First-principles data

| Compound | Space group | Case | Theory | Remark | Result | measured |
|---|---|---|---|---|---|---|
| Hf3ZrN2 | Amm2 | - | SCAN | - | density of states within about 0.2 eV of the Fermi energy 0.419 states/eV per atom | - |
| zirconium sulfide (ZrS$_{2}$) | - | two-dimensional (2D) nanosheet, -1% equibiaxial in-plane strain | GFN1-xTB (tight binding) | - | lowest Γ-point phonon frequency excluding acoustic modes (imaginary reported as negative) 171.9 cm^-1 | - |
| As$_{6}$GaIn$_{7}$Sb$_{2}$ | #6 | -0.8% isotropic strain within the (100) plane | PET-OMat-S (machine-learned potential) | - | E$_{strained}$ − E$_{unstrained}$ 1.071 meV/atom; ⟨σ$_{∥}$⟩ (tension positive) -0.714 GPa | - |
| Mg3InGaO6 | R3m | -4.5% uniaxial strain along [0001] | GGA-PBEsol | - | volume per atom 11.6 Å³ per atom | - |
| intermetallic LaZn | #221 | - | WC | - | bulk elastic modulus 54 GPa | - |
| SbTe4 | P4/mcc | +1.6% biaxial strain in the (001) plane | GGA-PBEsol | doubtful | density of states within about 0.2 eV of the Fermi energy 0.446 states/eV per atom; E$_{strained}$ − E$_{unstrained}$ 6.519 meV/atom | - |
| IrPtCu9Al | Imm2 | -4.5% biaxial strain in the (001) plane, other dimensions held | DFT-LDA | - | mean nearest-neighbour (NN) spacing 2.442 Å; minimum first-shell distance around Pt 2.480 Å; longest Pt–X distance (X = first-shell neighbor) 2.536 Å | - |
| cubic InN | - | - | GGA-PBEsol | - | bulk elastic modulus 136 GPa | InN (wurtzite, P63mc): bulk modulus 125 GPa (X-ray diffraction) |
| intermetallic NiCu$_{3}$ | #139 | - | GGA-PBE | - | basal-plane ρλ 9.038 10⁻¹⁶ Ω m²; c-axis resistivity–mean free path product 7.707 10⁻¹⁶ Ω m² | - |
| strontium calcium hafnium oxide (Sr$_{2}$CaHf$_{3}$O$_{9}$) | #123 | - | r²SCAN | - | mass density 7.154 g cm⁻³; mean nearest-neighbour (NN) spacing 2.218 Å; cell parameter a 4.106 Å; cell parameter along the c axis 12.32 Å; average distance from the Hf site to its 6 nearest neighbors 2.053 Å | - |
| WMoO5 | Amm2 | +3.6% biaxial strain in the (001) plane, other dimensions held | SevenNet-0 (machine-learned potential) | - | E$_{strained}$ − E$_{unstrained}$ 45.73 meV/atom; ⟨σ$_{∥}$⟩ (tension positive) 13.28 GPa | - |
| beta-N$_{4}$Sn$_{3}$ | - | - | GGA-PBE | - | mass density 5.741 g cm⁻³; mean nearest-neighbour (NN) spacing 2.046 Å; cell parameter a 8.916 Å; cell parameter along the c axis 3.463 Å; average distance from the Sn site to its 4 nearest neighbors 2.055 Å | N4Sn3 (γ, spinel, Fd-3m): density 7.42 g/cm³ |
| fluorite O$_{2}$Ru | - | under 3 GPa pressure | GFN1-xTB (tight binding) | - | volume per atom 9.9 Å³ per atom | O2Ru (P42/mnm) at ambient pressure: volume 10.46 Å³/atom (diffraction) |
| GaBP2 | P3m1 | -1.6% biaxial strain in the (0001) plane | PET-OMat-S (machine-learned potential) | - | volume per atom 15.6 Å³ per atom | - |
| ScInGa2O6 | Cm | +3% biaxial strain in the (001) plane, other dimensions held | GGA-PBE | - | theoretical lowest direct band-gap energy E$_{dir}$ 1.878 eV | - |
| tantalum vanadium nitride (TaVN$_{2}$) | #25 | - | r²SCAN | - | volume per atom 9.7 Å³ per atom | - |